Task: estimate the rev-vdW-DF2 result for Ca4GdO(BO3)3 (space group Cm).
Answer: formation energy -3.15 eV per atom

Q: What does OFR2 give for hexagonal WC (space group #187)?
A: The formation energy is -0.23 eV per atom.
Experimentally, it has a formation enthalpy of -9.67 kcal/mol (α, 298.15 K).

Task: estimate the rVV10 result for alpha-P4S3 (space group Pnma).
Answer: formation energy -0.14 eV per atom
When it is measured, the formation enthalpy is -154.4 kJ/mol (orthorhombic, 298 K).

Q: What does r²SCAN+U give for rutile-type CrO2?
A: The formation energy is -2.08 eV per atom.
Experimentally, CrO2 (P42/mnm) has a formation enthalpy of -598 kJ/mol (298 K).

Q: What does revPBE+D3 give for dolomite CaMg(CO3)2?
A: The formation energy is -2.14 eV per atom.
As measured, it has a formation enthalpy of -556 kcal/mol (298 K).

Task: estimate the DFT (PBE) result for Bi2O2Se (space group #139).
Answer: formation energy -0.95 eV per atom
Experimentally, it has a formation enthalpy of -437.7 kJ/mol (298 K, temperature dependence of measured decomposition pressure).

Q: What does DFT-LDA give for trigonal Cs3Sb2Cl9 (space group #150)?
A: The formation energy is -1.62 eV per atom.

Task: estimate the DFT (PBEsol) result for trirutile ZnSb2O6.
Answer: formation energy -1.47 eV per atom

Task: estimate the HSE06 hybrid DFT result for cotunnite-type SnCl2 (space group #62).
Answer: formation energy -1.02 eV per atom
Experiment gives it a formation enthalpy of -325.1 kJ/mol (298 K).

Task: estimate the DFT (PBE) result for OsSb2 (space group #58).
Answer: formation energy 0.02 eV per atom
As measured, it has a formation enthalpy of -22.2 kJ/mol, or -0.0767 eV/atom (powder, high-temperature direct synthesis calorimetry).

Task: estimate the optB86b-vdW result for IrS2 (space group Pnma).
Answer: formation energy -0.47 eV per atom
Experimentally, it has a formation enthalpy of -138 kJ/mol.

Q: What does DFT (PBEsol) give for defect chalcopyrite CdGa2S4?
A: The formation energy is -0.70 eV per atom.